formula	space group	case	theory	result	expt.
Cu24CrSn3W4S32	I-42m	-	r²SCAN	modulus of elasticity in shear 25 GPa; Young's modulus 69 GPa	-
tantalum heminitride	P4/nmm, #129	neutral N-site vacancy	r²SCAN	total magnetic moment change ΔM upon vacancy formation 0.00 μ_B	-
Ru4 Si1 Ti3	P4/mmm, #123	-	r²SCAN	mean specific surface energy of the Wulff polyhedron 2.84 J m⁻²; flatness of the crystal's equilibrium form 1; particle elongation (Gibbs–Wulff construction) 1.01; sphericity (Wulff construction) 0.97; formation energy of a 5 nm nanoparticle -0.575 eV atom⁻¹	-
B2 O6 Sr1 Ti1	R-3, #148	-	r²SCAN	E_f -3.05 eV atom⁻¹	-
Zr4Al3Ge	Pmm2	(001) surface	r²SCAN	surface energy γ 1.63 J m⁻²	-
C2 I5 Sc4	C2/m, #12	-	r2SCAN+rVV10	E_f -1.12 eV atom⁻¹	-
VS	P63/mmc	interstitial Li	r²SCAN	ΔV on adding one Li atom 9.3 Å3; net cell magnetic moment change ΔM for one added Li atom 0.00 μ_B	-
Cr1 N8 Ti15	Imm2, #44	-	r²SCAN	calculated band gap 0.00 eV	-
La5 N4	I4/m, #87	-	r²SCAN	volume per atom 20.7 Å3/atom	-
Y2Co3Si	R-3m	no spin	r²SCAN	density ρ 7.05 g/cc; cohesive energy per atom 4.77 eV atom⁻¹; DOS(EF) 0.861 per eV per atom	-
NiRhBi2	P-3m1	-	r²SCAN	surface energy γ of the lowest-energy face in its most stable termination 0.44 J m⁻²; Φ (lowest-energy face, lowest-energy termination) 4.15 eV	-
Pb1 Pd5 Se2	I4/mmm, #139	-	r²SCAN	magnetization M 0.00 Bohr magnetons per atom	-
IrSi	P213	-	r²SCAN	E_f -0.60 eV atom⁻¹	IrSi (Pnma): formation enthalpy = -133.89 kJ/mol
vanadium(III) oxide bromide	Pmmn, #59	-	r2SCAN+U+rVV10	magnetization M 0.00 Bohr magnetons per atom	-
β-NaFeO2-type magnesium silicon nitride	-	-	r2SCAN+rVV10	bulk modulus B 188 GPa	bulk modulus = 184 GPa (powder)
Zn8Ge8Sb15P	C2	-	HSEsol	calculated band gap 0.65 eV	-
(11-26) Ge1 In1 Te2 surface	R-3m, #166	-	r2SCAN+rVV10	workfunction 4.42 eV	-
Ti3SnC	P4/mbm	no spin	r²SCAN	volume per atom 15.1 Å3/atom	-
(321) alpha-pentatantalum trisilicide surface	I4/mcm, #140	-	r²SCAN	surface energy γ 2.66 J m⁻²	-
Al1 Cu1 S1 Te1	I212121, #24	-	DD-r2SCANH with spin-orbit coupling	calculated band gap 1.89 eV	-
Ba1 Li1 P1	P63/mmc, #194	-	HSE	calculated minimum direct band gap 1.69 eV; calculated band gap including spin-orbit coupling 1.65 eV	-
Gd3NCl6	P-1	-	HSE	calculated band gap 4.92 eV	-
(001) Au6 Cu5 surface	Immm, #71	-	RPBE	surface energy γ 0.79 J m⁻²	-
Ca3Au5	P-62m	-	r²SCAN	density ρ 10.08 g/cc; energy above the lowest-energy combination of other phases -10 meV/atom; cohesive energy per atom 3.72 eV atom⁻¹; DOS(EF) 0.30 per eV per atom	-
Ba3 O9 Sm2 W1	P-3m1, #164	-	r²SCAN	density ρ 7.06 g/cc; energy above the lowest-energy combination of other phases 31 meV/atom	-
Ba24Sr7SnO32	R3m	-	r2SCAN0	magnetization M 0.00 Bohr magnetons per atom	-
ZnC4H2O4·2H2O	Cc, #9	-	r2SCAN+rVV10	volume per atom 8.9 Å3/atom	-
Hf24BAs48	Pm	no spin	r²SCAN	density ρ 9.63 g/cc; cohesive energy per atom 4.88 eV atom⁻¹; DOS(EF) 0.104 per eV per atom	-
ordered In0.5GaAl0.5O3	Pna21, #33	-	HSE	E_f -2.15 eV atom⁻¹	-
O5 V1 Y2	Pnma, #62	-	HSE	calculated minimum direct band gap 3.41 eV; density ρ 4.87 g/cc; energy above the lowest-energy combination of other phases -16 meV/atom	-
Ca8Y	I4/mmm	-	r²SCAN	calculated band gap 0.00 eV	-
La32GeN31	Pm-3m	-	r²SCAN	volume per atom 19.0 Å3/atom	-